DFT results

We ran PBEsol on a sheet of 3R-MoS2 in R3m (3 layers) and found that its harmonic mean of the directional hole effective masses is 0.849 m_e. We ran PBEsol on CoPd in R-3m and found that its lattice parameter a is 2.639 angstrom, its unit cell dimension c is 12.67 angstrom, its mass per unit volume is 10.78 g/cm^3, its average nearest-neighbor distance ⟨d<sub>NN</sub>⟩ is 2.604 angstrom and its average distance between Co and its 12 nearest neighbours is 2.622 angstrom. When a two-dimensional (2D) nanosheet of InTe (indium(II) telluride) in P-6m2 (thickness 1 layer) is calculated with PBE+D3(BJ), the IP is 5.46 eV. We ran PBEsol on ordered Hf<sub>0.5</sub>Ti<sub>0.5</sub>Ge in Amm2 and found that its average DOS within approximately ±0.2 eV of the Fermi level is 0.457 states/eV per atom and its Fermi velocity averaged over the Fermi surface is 3.941 10⁵ m/s. We ran rev-vdW-DF2 on a sheet of CoI2 in P-3m1 (2 layers) and found that its average DOS within approximately ±0.2 eV of the Fermi level is 0.874 states/eV per atom, its spin polarization P close to the Fermi level is 98.32 % and its highest spin magnetic moment among all atomic sites is 0.899 μ_B. When ZrO2 in Pca21 is calculated with HSE06@PBE, the theoretical electronic band gap is 5.90 eV. In the lab, ZrO2 (P21/c) shows a band gap of 5.5 eV. When Ag2InGaTe4 in I-4 is calculated with HSE06@PBE, the theoretical electronic band gap is 1.01 eV. Experimentally, AgGa0.5In0.5Te2 (alloy, I-42d) has a band gap of 1.12 eV (film, 295 K, optical absorption edge). We ran PET-OMat-S (machine-learned potential) on neutral V<sub>Cd</sub> (next to 1 S and 3 Se) in ordered CdS<sub>0.5</sub>Se<sub>0.5</sub> in P3m1 (relative to the pure elements, supercell of 32 atoms) and found that its E<sub>f</sub> is 3.13 eV. We ran SevenNet-0 (machine-learned potential) on Co<sub>Cu</sub> in fcc copper (substituted fraction x = 1/27) and found that its ΔE<sub>sub</sub> is 0.73 eV. When SrCaTi<sub>2</sub>O<sub>6</sub> in I-42m is calculated with r2SCAN, the atomic volume is 11.5 Å^3/atom. When the (010) surface of CaSb2 in P21/m (10.7 Å film) is calculated with PBEsol, the workfunction is 4.05 eV. We ran PBE on the (100) surface of TiFeSb<sub>4</sub> in I422 (6.6 Å slab) and found that its average nearest-neighbor distance ⟨d<sub>NN</sub>⟩ is 2.688 angstrom, its slab thickness between the outermost nuclei is 5.495 angstrom and its shortest interatomic distance is 2.612 angstrom. When a sheet of CdMgCl4 in C2/m (5 layers) is calculated with r2SCAN+D3(BJ)-ATM (remark: doubtful), the harmonic mean of the directional hole effective masses is 1.827 m_e. When the (111) surface of L12 Fe3Pt in Pm-3m (6.5 Å film) is calculated with PBE, the average nearest-neighbor distance ⟨d<sub>NN</sub>⟩ is 2.630 angstrom, the slab thickness between the outermost nuclei is 4.352 angstrom and the shortest interatomic distance is 2.615 angstrom. We ran SevenNet-l3i5 (machine-learned potential) on IrCo<sub>2</sub>Ni<sub>2</sub>Al<sub>5</sub> in R3m and found that its modulus of rigidity (Hill average) is 49.29 GPa, its Hill-averaged Young's modulus is 135.4 GPa, its c<sub>11</sub> is 260.3 GPa, its c<sub>12</sub> is 140.7 GPa, its c<sub>13</sub> is 130.4 GPa and its c<sub>33</sub> is 290.1 GPa. When a two-dimensional (2D) nanosheet of orthorhombic germanium(II) sulfide (2L) is calculated with rev-vdW-DF2, the conduction band minimum below the vacuum level is 3.68 eV. Experimentally, GeS (Pnma) has an electron affinity of 4.11 eV (photoemission ionisation energy minus band gap). We ran revTPSS on Sn<sub>Nb</sub> (next to 3 C and 3 N) in TaNb<sub>2</sub>CN<sub>2</sub> in P3m1 (substituted fraction x = 1/8) and found that its average DOS within approximately ±0.4 eV of the Fermi level is 0.410 states/eV per atom. We ran PBEsol on the (100) surface of TiTaN in Cmmm (14.0 Å slab) (remark: doubtful: it includes the strain energy of another functional's geometry) and found that its specific surface energy is 2.68 J/m^2. We ran PBEsol on Bi substituting for S in CaPbS2 in R-3m (1 in 14) and found that its lattice parameter a is 4.116 angstrom, its unit cell dimension c is 20.31 angstrom, its average bond length at the dopant site (6 nearest neighbors) is 3.073 angstrom and its ΔV<sub>atom</sub>/V<sub>atom</sub> is 2.460 %. When a neutral H vacancy in Ca2AsH in P4/mmm (32-atom cell) is calculated with PBEsol+D3(BJ) (remark: doubtful: a missing or small moment may come from starting with too little spin, or none), the net spin magnetization integrated over the cell is 0.000 μ_B and the highest spin magnetic moment among all atomic sites is 0.000 μ_B. We ran PBE on In<sub>Pb</sub> in A15 Nb<sub>3</sub>Pb (x_In = 25%) (remark: doubtful) and found that its average DOS within approximately ±0.4 eV of the Fermi level is 1.160 states/eV per atom. We ran SCAN on Re<sub>2</sub>SbS<sub>2</sub> in P2<sub>1</sub>/m and found that its average DOS within approximately ±0.4 eV of the Fermi level is 0.459 states/eV per atom. When the (11-20) surface of In3PSb2 in P3m1 (8.9 Å film) is calculated with PBE (remark: doubtful: it includes the strain energy of another functional's geometry), the specific surface energy is 0.36 J/m^2. When the (110) surface of chalcopyrite-type zinc tin antimonide (6.7 Å slab) is calculated with PBE+D3, the workfunction is 4.52 eV. We ran r2SCAN on H<sub>O</sub> (3-fold site) in M'-yttrium orthotantalate (substituted fraction x = 1/16) and found that its net spin magnetization integrated over the cell is 1 μ_B and its highest spin magnetic moment among all atomic sites is 0.614 μ_B. When Cs<sub>2</sub>Pt<sub>3</sub>S<sub>4</sub> in Fmmm is calculated with PBEsol, the lattice parameter a is 6.417 angstrom, the cell parameter along the b axis is 10.91 angstrom, the unit cell dimension c is 13.58 angstrom, the mass per unit volume is 6.842 g/cm^3, the average nearest-neighbor distance ⟨d<sub>NN</sub>⟩ is 2.639 angstrom and the average distance between Cs and its 17 nearest neighbours is 3.827 angstrom. Experiment gives it a = 6.39, b = 10.86, c = 13.6 Å (diffraction, on the paper's own axes). When GeCrTe3 in R-3 is calculated with rev-vdW-DF2, the highest spin magnetic moment among all atomic sites is 3.010 μ_B. Experimentally, it has an ordered moment of 3 μB (layered van der Waals crystal, ferromagnetic, single crystal, for Cr, 10 K, magnetization). We ran GFN1-xTB (tight binding) on GeCSi<sub>6</sub> in R3 and found that its average DOS within approximately ±0.4 eV of the Fermi level is 0.269 states/eV per atom. When the (010) surface of cotunnite (PbCl2) in Pnma (9.0 Å film) is calculated with LDA (remark: doubtful: it includes the strain energy of another functional's geometry), the specific surface energy is 0.41 J/m^2. When Ge<sub>2</sub>AlSi<sub>13</sub> in P1 (well-separated dopants) is calculated with MACE-MPA-0 (machine-learned potential), the defect–defect interaction energy (negative if attractive) is -0.024 eV. We ran HSE06 on the (11-20) surface of ordered AlAs<sub>0.5</sub>Sb<sub>0.5</sub> in P3m1 (8.4 Å slab) and found that its theoretical E<sub>g</sub> (direct) is 2.063 eV. We ran LDA on the (100) surface of RuIr<sub>5</sub> in C2/m (8.8 Å slab) and found that its average nearest-neighbor distance ⟨d<sub>NN</sub>⟩ is 2.639 angstrom, its slab thickness between the outermost nuclei is 6.473 angstrom and its shortest interatomic distance is 2.630 angstrom.